Computed values

Crystal  Symmetry  System  Theory  Remark  Result  measured
intermetallic MoAu8  I4/mmm  -  SevenNet-0 (machine-learned potential)  -  shear modulus (Hill average) 11.52 GPa; Young's modulus (Hill average) 33.64 GPa; elastic constant C11 147.6 GPa; elastic constant C12 140.6 GPa; elastic constant C13 135.9 GPa; elastic constant C33 153.6 GPa  -
cadmium zirconium oxide (CdZrO3)  R-3c  -  MACE-MPA-0 (machine-learned potential)  -  shear modulus (Hill average) 57.83 GPa; Young's modulus (Hill average) 154.7 GPa; elastic constant C11 281.4 GPa; elastic constant C12 152.4 GPa; elastic constant C13 107.9 GPa; elastic constant C33 184.0 GPa  -
intermetallic Cu7Ag  Fm-3m  constrained to the Pd7Ag lattice  LDA+SOC  doubtful  shear modulus (Hill average) 27.53 GPa; Young's modulus (Hill average) 69.11 GPa; elastic constant C44 37.66 GPa; Poisson's ratio (Hill average) 0.255; longitudinal speed of sound in a polycrystal 3.237 km/s; transverse speed of sound in a polycrystal 1.856 km/s  -
intermetallic Lu4Co2NiZn  R-3m  -  SevenNet-l3i5 (machine-learned potential)  -  shear modulus (Hill average) 27.74 GPa; Young's modulus (Hill average) 75.98 GPa; elastic constant C11 132.3 GPa; elastic constant C12 82.33 GPa; elastic constant C13 80.20 GPa; elastic constant C33 123.6 GPa  -
YCu  Cmcm  -  PET-OMat-S (machine-learned potential)  -  shear modulus (Hill average) 14.30 GPa; Young's modulus (Hill average) 39.93 GPa; Poisson's ratio (Hill average) 0.396; longitudinal speed of sound in a polycrystal 3.753 km/s; transverse speed of sound in a polycrystal 1.558 km/s; elastic Debye temperature 188.8 K  YCu (Pm-3m): Poisson's ratio 0.3 (from measured elastic constants); YCu (Pnma): Debye temperature 260 K (calorimetric, calorimetry 2-80 K)
MgTiO3 perovskite  Pnma  -  DFT-r2SCAN  -  shear modulus (Hill average) 116.8 GPa; Young's modulus (Hill average) 293.6 GPa; Poisson's ratio (Hill average) 0.257; longitudinal speed of sound in a polycrystal 9.382 km/s; transverse speed of sound in a polycrystal 5.367 km/s  MgTiO3 (ilmenite structure, R-3): longitudinal speed of sound 8.38 km/s (polycrystal), transverse speed of sound 4.49 km/s (polycrystal)
tantalum nickel silicide (Ta2NiSi2)  P4/mbm  -  PET-OMat-S (machine-learned potential)  -  shear modulus (Hill average) 91.81 GPa; Young's modulus (Hill average) 238.3 GPa; elastic constant C11 276.9 GPa; elastic constant C12 128.7 GPa; elastic constant C13 175.0 GPa; elastic constant C33 263.2 GPa  -
ZrRu2Si3  I4/mmm  -  MACE-MPA-0 (machine-learned potential)  -  shear modulus (Hill average) 34.38 GPa; Young's modulus (Hill average) 95.42 GPa; elastic constant C11 208.8 GPa; elastic constant C12 81.68 GPa; elastic constant C13 120.9 GPa; elastic constant C33 221.8 GPa  -
LaPtAlO6  P312  -  MACE-MPA-0 (machine-learned potential)  -  shear modulus (Hill average) 46.41 GPa; Young's modulus (Hill average) 124.4 GPa; elastic constant C11 212.7 GPa; elastic constant C12 117.5 GPa; elastic constant C13 90.13 GPa; elastic constant C33 167.7 GPa  -
Cd5ZnSe3Te3  P3m1  -  PET-MAD-S 1.6 (machine-learned potential)  -  shear modulus (Hill average) 14.35 GPa; Young's modulus (Hill average) 38.75 GPa; elastic constant C11 63.72 GPa; elastic constant C12 33.31 GPa; elastic constant C13 29.37 GPa; elastic constant C33 77.43 GPa  -
Y2TiMoCSi2  Cm  -  PET-OMat-S (machine-learned potential)  -  shear modulus (Hill average) 61.96 GPa; Young's modulus (Hill average) 158.8 GPa; Poisson's ratio (Hill average) 0.281; longitudinal speed of sound in a polycrystal 6.268 km/s; transverse speed of sound in a polycrystal 3.457 km/s; elastic Debye temperature 439.0 K  -
Sc5As4Se  I4/m  -  PET-OMAD-S (machine-learned potential)  -  shear modulus (Hill average) 53.96 GPa; Young's modulus (Hill average) 134.2 GPa; elastic constant C11 188.1 GPa; elastic constant C12 45.60 GPa; elastic constant C13 27.19 GPa; elastic constant C33 209.0 GPa  -